{"compound": "monoclinic InSe", "space_group": "C2/m", "method": "r²SCAN+rVV10", "mean atomic volume [Å³ per atom]": 27}
{"compound": "Mo3W4", "space_group": "#160", "method": "DFT (PBEsol)", "mean atomic volume [Å³ per atom]": 16}
{"compound": "Mg5Cd3S6Se2", "space_group": "#156", "method": "MACE-MPA-0 (machine-learned potential)", "frequency of the lowest Γ-point optical mode (negative values denote imaginary frequencies) [cm^-1]": 20.89}
{"compound": "dolomite MgCaC2O6", "space_group": "#148", "system": "uniaxial strain ∥ [0001]: +1%", "method": "vdW-DF3-opt1", "ΔE vs. the undeformed cell [meV per atom]": 0.229, "uniaxial stress (tension positive) [GPa]": 0.849}
{"compound": "AlCu2Ir", "space_group": "#216", "method": "SevenNet-0 (machine-learned potential)", "mean atomic volume [Å³ per atom]": 13}
{"compound": "Ca2SrBaO2Se2", "space_group": "#156", "method": "HSE06 hybrid DFT", "mean atomic volume [Å³ per atom]": 26}
{"compound": "CuAl2Se3I", "space_group": "Cm", "method": "rMGGAC", "remark": "doubtful: the run may have ended in a false, metastable or unconverged electronic or spin state", "calculated E_gap [eV]": 1.7}
{"compound": "Rh3Ca2As", "space_group": "#166", "method": "HSE06 hybrid DFT", "remark": "without LO-TO splitting", "highest Γ-point phonon frequency [cm^-1]": 269}
{"compound": "MgCd4Se2Te3", "space_group": "#44", "method": "r²SCAN+rVV10", "electron effective mass m* [m₀]": 0.12}
{"compound": "SrLiAs", "space_group": "#194", "method": "SOGGA11", "formation enthalpy [eV per atom]": -1.2}
{"compound": "Hg4SSe2Te", "space_group": "#25", "method": "r2SCAN meta-GGA", "mean atomic volume [Å³ per atom]": 30}
{"compound": "MoTa2Hf", "space_group": "#123", "method": "WC", "density of states within about 0.2 eV of the Fermi energy [states/eV per atom]": 1.252, "average band velocity magnitude at EF [10⁵ m/s]": 4.095}
{"compound": "rock-salt AgCl", "system": "uniaxially strained by +1.6% along [111], zero transverse strain", "method": "RS-DDH", "calculated minimum direct band gap [eV]": 4.972, "measured": "unstrained AgCl (Fm-3m): smallest direct gap 5.1 eV (roughly, at an unstated temperature, from the absorption edge)"}
{"compound": "W2N", "space_group": "#166", "system": "8 GPa", "method": "WC", "frequency of the lowest Γ-point optical mode (negative values denote imaginary frequencies) [cm^-1]": 102.5}
{"compound": "ScGaAl2N4", "space_group": "Cmmm", "system": "+1.5% uniaxial strain along [100]", "method": "HSE06 hybrid DFT", "calculated minimum direct band gap [eV]": 3.540, "ΔE vs. the undeformed cell [meV per atom]": 2.576, "uniaxial stress (tension positive) [GPa]": 5.788}
{"compound": "LuYSi2O7", "space_group": "#5", "method": "r2SCAN meta-GGA", "mean atomic volume [Å³ per atom]": 13}
{"compound": "B19 IrW", "system": "+0.8% biaxial strain parallel to (001)", "method": "DFT (PBEsol)", "frequency of the lowest Γ-point optical mode (negative values denote imaginary frequencies) [cm^-1]": 93.66}
{"compound": "Cs2TlInTe2", "space_group": "Pm", "system": "1 + 1 superlattice", "method": "r2SCAN meta-GGA", "mean interatomic distance between thallium and its 3 nearest neighbouring atoms [Å]": 3.199, "mean interatomic distance between indium and its 3 nearest neighbouring atoms [Å]": 3.116}
{"compound": "Al4InP4As", "space_group": "#160", "method": "DFT (PBEsol)", "frequency of the lowest Γ-point optical mode (negative values denote imaginary frequencies) [cm^-1]": 48.05, "mean electronic dielectric constant ε∞": 8.979, "n_avg (long-wavelength limit, mean over directions)": 2.997, "ne − no": 0.017}
{"compound": "GaBr", "space_group": "#63", "method": "DFT-LDA", "mean atomic volume [Å³ per atom]": 28}
{"compound": "WScN3", "space_group": "#11", "system": "at the lattice parameters of YWN3", "method": "B3PW91", "calculated E_gap [eV]": 2.7}
{"compound": "Al7P3As3Sb", "space_group": "#160", "system": "at the lattice parameters of Ga7P3As3Sb", "method": "HSE06 hybrid DFT", "calculated minimum direct band gap [eV]": 1.502}
{"compound": "Cd8Pt3Cu", "space_group": "#221", "method": "r²SCAN-L", "mean atomic volume [Å³ per atom]": 22}
{"compound": "Ga2In3B2P7", "space_group": "#160", "method": "r2SCAN meta-GGA", "lattice parameter along the a axis [Å]": 3.818, "lattice constant c [Å]": 66.79, "volumetric mass density [g/cm^3]": 4.269, "mean nearest-neighbour distance [Å]": 2.243}